DFT results

crystal, space group, system, method, result, measured
Hf₂IrAuGe₂, "P2₁/m, no. 11", -, r2SCAN, volume 17.1 Å³ per atom, -
Ca2MgZnAs2Cl2, P3m1, "light: 450, lifetime: 1, gap: G0W0, bands: semilocal", "a photovoltaic cell's simulation (drift-diffusion, with G0W0's gap and AMSET on r2SCAN's bands)", cell efficiency under the laser at 450 nm 65.6 %; open-circuit voltage under the laser at 450 nm 2.14 V; short-circuit current per watt under the laser at 450 nm 346 mA/W; fill factor under the laser at 450 nm 89 %, -
Sr₂La₂Fe₈Ge₃Si₅, "P4mm, no. 99", -, r2SCAN, density 5.86 g/cm³; energy above competing phases 106 meV/atom; cohesive energy 4.56 eV/atom; states at Fermi level 0.40 per eV per atom, -
Ti₂CO, "R3̄m, no. 166", -, derived from r2SCAN and from the RPA on formation and cohesion (on r2SCAN's orbitals), disagreement between the RPA's formation energy and the functional's 0.09 eV per atom, -
SrGa₂O₃S, "R3̄, no. 148", -, r2SCANh, computed least direct gap 4.56 eV; computed band gap with spin-orbit coupling 4.26 eV; density 4.50 g/cm³; energy above competing phases 3 meV/atom, -
ZrTi₂C, "P3̄m1, no. 164", -, r2SCAN, density 5.28 g/cm³; energy above competing phases 32 meV/atom; cohesive energy 6.20 eV/atom; states at Fermi level 0.70 per eV per atom, -
CaAg₂F₈, "P4/mcc, no. 124", -, r2SCAN, density 4.10 g/cm³; energy above competing phases -37 meV/atom; cohesive energy 3.37 eV/atom, -
Li₃NbO₄, "P1̄, no. 2", -, HSE06, computed band gap 5.88 eV, -
Hf₂TiN₄, "Pnma, no. 62", -, r2SCAN, volume 11.1 Å³ per atom, -
NiS, P-3m1, -, r2SCAN+rVV10, volume 16.0 Å³ per atom, NiS (R3m): volume 13.96 Å³/atom (diffraction)
Rb₃SbTe₃Se, "R3m, no. 160", -, G0W0@r2SCAN (with r2SCAN's spin-orbit coupling added), computed least direct gap by G0W0 with spin-orbit coupling 2.03 eV; computed excess of the least direct gap over the band gap by G0W0 with spin-orbit coupling 0.00 eV, -
Mn3RuGaSb5, P3m1, -, r2SCAN+rVV10, volume 22.1 Å³ per atom, -